First-principles data

In the lab, unstrained Ga2O3 (C2/m) shows a volume of 10.44 Å³/atom (273 K, diffraction). GGA-PBE gives beta-Ga<sub>2</sub>O<sub>3</sub> (+2% uniaxial strain along [010]) a volume of 11.1 Å³ per atom.
GGA-PBEsol predicts that Sr3HfTi2O9 (P4/mmm) (-1.2% uniaxial strain along [001]) has a mean electron effective mass of 0.61 electron masses.
SevenNet-l3i5 (machine-learned potential) gives PbMg<sub>2</sub>SeTe<sub>2</sub> (Imm2, no. 44) (+2% uniaxial strain along [010]) a volume of 36.7 Å³ per atom.
GGA-PBEsol predicts that Cd<sub>2</sub>SeTe (P-4m2, no. 115) has an elastic constant C33 of 56.29 GPa, an elastic constant C44 of 20.22 GPa, a Poisson's ratio (Hill average) of 0.358, a longitudinal speed of sound in a polycrystal of 3.382 km/s, a transverse speed of sound in a polycrystal of 1.589 km/s and an elastic Debye temperature of 169.3 K.
PET-OMat-S+D3(BJ) (machine-learned potential) predicts that InSbSeTe<sub>2</sub> (R3m, no. 160) has a bulk modulus of 33 GPa.
HSE predicts that Mn2Ta2O7 (Fd-3m) (spins ferromagnetic) has a computed band gap of 3.18 eV.
GGA-PBE gives Cs<sub>2</sub>CuAlI<sub>6</sub> (Fm-3m, no. 225) (remark: doubtful) a density of states within about 0.2 eV of the Fermi level of 0.130 states/eV per atom.
r²SCAN gives KYSn<sub>2</sub>O<sub>6</sub> (Amm2, no. 38) (at 5 GPa) a volume of 12.8 Å³ per atom.